Computed values

YSi2 (yttrium disilicide) (space group #63)
functional: AM05
remark: doubtful: it includes the strain energy of another functional's geometry
formation energy from the elements: -0.6 eV per atom

Mn2O3 (manganese sesquioxide) (space group #148)
functional: HSEsol
magnetization M: 0.0 μB/atom

Rh5Fe (space group #123)
functional: DFT-PBEsol
density ρ: 12.00 g/cm^3
mean distance to the closest neighbouring atom: 2.619 Å
lattice parameter a: 2.666 Å
c lattice constant: 11.11 Å
average distance from the Fe site to its 12 nearest neighbors: 2.603 Å

CoNi2 (space group Cmcm)
functional: DFT (LDA)
remark: doubtful: it includes the strain energy of another functional's geometry
formation energy from the elements: 0.0 eV per atom

TiSi2-type RuAl2
functional: vdW-DF2
remark: doubtful: the gap is so narrow that the bands may be crossed or inverted
calculated energy band gap: 0.1 eV
experiment: band gap = 0.3 eV (polycrystal, 95% dense, Arrhenius fit of resistivity above 500 K)

La2W (space group #139)
functional: DFT-PBEsol
electronic density of states near the Fermi level (within about 0.2 eV): 1.155 states/eV per atom
mean Fermi speed: 3.420 10⁵ m/s
G_VRH: 7.52 GPa
isotropic Young's modulus in the Voigt–Reuss–Hill (VRH) scheme: 20.97 GPa
single-crystal elastic constant C11: 74.01 GPa
single-crystal elastic constant C12: 34.68 GPa

Mg4ZnS4Se (space group #1)
functional: PET-OMat-S (machine-learned potential)
remark: without LO-TO splitting
highest-frequency Γ mode without LO–TO splitting: 331 cm-1

Mn7Pb (space group #225)
functional: DFT-r2SCAN
formation energy from the elements: 0.2 eV per atom

W5Ta (space group #123)
functional: SCAN
electronic density of states near the Fermi level (within about 0.2 eV): 0.374 states/eV per atom

Rb2I3BrF2 (space group #107)
functional: N12
atomic volume: 35 A^3/atom

Tm3PbSi (space group #221)
functional: DFT-PBEsol
density ρ: 8.120 g/cm^3
mean distance to the closest neighbouring atom: 2.888 Å
lattice parameter a: 5.334 Å
average distance from the Si site to its 6 nearest neighbors: 2.667 Å

AgI3 (space group #166), at p = 4.5 GPa
functional: DFT-HSE06
calculated energy band gap: 0.5 eV

InGaS2Se (space group #8)
functional: TASK
average electron effective mass: 0.28 m0

ZrP2O6F2 (space group #164)
functional: RPA@r2SCAN
formation energy from the elements: -2.9 eV per atom

MoCo5 (space group #65), (100) plane strained biaxially by +3%
functional: MACE-MPA-0 (machine-learned potential)
strain energy: 16.78 meV atom⁻¹
average of the two in-plane principal stresses (tension taken as positive): 7.076 GPa

Nb4O5 (space group #137), (110) plane strained biaxially by -2.4%
functional: DFT-r2SCAN
lattice strain perpendicular to the (110) planes: 1.923 %

BeCu2I4 (space group #121)
functional: MS0
atomic volume: 29 A^3/atom

LaFeSi (space group #129)
functional: DFT-PBEsol
electronic density of states near the Fermi level (within about 0.2 eV): 0.904 states/eV per atom

Sr3Al3Si2SbO14 (space group P321), +1.5% biaxial strain in the (0001) plane, other dimensions held
functional: DFT-HSE06
calculated energy band gap: 5.8 eV

KIn6 (space group #221)
functional: N12
atomic volume: 47 A^3/atom

La6As2P3Te (space group #12)
functional: DFT-r2SCAN
atomic volume: 29 A^3/atom

Mn4AgC2As (space group #187)
functional: DFT-PBEsol
calculated energy band gap: 0.0 eV

TaNbC2 (space group #164)
functional: DFT-PBEsol
calculated energy band gap: 0.0 eV

Cd6S2SeTe3 (space group P3m1)
functional: DFT-r2SCAN
harmonic mean of the directional hole effective masses: 0.259 m0

CdI2-type germanium disulfide
functional: HSE06+D3(BJ)
calculated energy band gap: 1.5 eV
experiment: GeS2 (amorphous, glass): optical gap = 3.2 eV (approximate)

orthorhombic-I ZrO2 (space group Pbca), +1.6% biaxial strain in the (001) plane, other dimensions held
functional: r2SCANh
calculated smallest valence-to-conduction band gap at the same k-point: 5.165 eV
experiment: unstrained ZrO2 (monoclinic, P21/c): smallest direct gap = 5.3 eV (electron energy loss spectroscopy)

Y2GaAlN4 (space group #12), -1% axial strain in the [010] direction
functional: DFT-r2SCAN
remark: doubtful
average electron effective mass: 0.38 m0

C2N2 (space group Pbca), -2% biaxial strain in the (001) plane
functional: HSEsol
calculated smallest valence-to-conduction band gap at the same k-point: 6.278 eV

GdY3Al4O12 (space group #6)
functional: DFT-HSE06
calculated energy band gap: 7.3 eV

Cs2LiVI6 (space group P-3m1)
functional: PBEsol+DMFT
largest long-lived d-shell local moment in the paramagnetic state: 2.167 Bohr magnetons
largest equal-time local magnetic moment of any d shell: 2.426 Bohr magnetons

K2Ti4O9 (space group C2/m), at 16 GPa
functional: DFT-PBEsol
remark: doubtful
average electron effective mass: 2.31 m0

Sr2CuMnO3Se (space group #129)
functional: vdW-DF-C09
remark: doubtful: it includes the strain energy of another functional's geometry
formation energy from the elements: -2.2 eV per atom